Computed values

BiIn2SbTe6 (space group Pm), +3% biaxial strain in the (001) plane
functional: HSE06+D3(BJ)
theoretical electronic band gap: 0.52 eV

GaAlB2N4 (space group Amm2), -0.8% biaxial strain in the (001) plane
functional: hybrid DFT (HSE06)
theoretical electronic band gap: 4.34 eV

tetragonal Cu<sub>2</sub>ZnPbS<sub>4</sub> (space group I-42m)
functional: DFT-PBEsol
theoretical electronic band gap: 0.00 eV

cubic TiSiO<sub>4</sub> (space group F-43m)
functional: r2SCANh
theoretical electronic band gap: 5.62 eV

monoclinic Sn<sub>4</sub>S<sub>3</sub>O<sub>3</sub> (space group Cm)
functional: GW (G0W0 from HSE06)
theoretical electronic band gap: 1.87 eV

Ga3AlPAs3 (space group R3m), -1.2% biaxial strain in the (11-20) plane
functional: DD-r2SCANH
theoretical electronic band gap: 1.94 eV

tetragonal CaIn<sub>2</sub>Se<sub>4</sub> (space group I422)
functional: hybrid DFT (HSE06)
theoretical electronic band gap: 2.40 eV

CuPt-ordered InAlP2 (space group R3m), at 1.5 GPa
functional: evGW0@r2SCAN
theoretical electronic band gap: 2.11 eV
measured: In0.5Al0.5P (zincblende random alloy, F-43m): smallest direct gap 2.6 eV (film, low-temperature optical absorption)

hcp Al (space group P6<sub>3</sub>/mmc), +1.6% [0001] uniaxial strain, lateral dimensions fixed
functional: LDA (VWN)
theoretical electronic band gap: 0.00 eV
measured: unstrained Al (Fm-3m): band gap 0 eV (a metal, no gap)

LuMoO4Cl (space group P-1), +2% biaxial strain in the (001) plane, other dimensions held
functional: hybrid DFT (HSE06)
theoretical electronic band gap: 3.96 eV

tetragonal Ti<sub>4</sub>WGa<sub>3</sub> (space group P4/mmm)
functional: hybrid DFT (HSE06)
theoretical electronic band gap: 0.00 eV

tetragonal LaNiGa<sub>3</sub> (space group I4mm)
functional: AM05
theoretical electronic band gap: 0.00 eV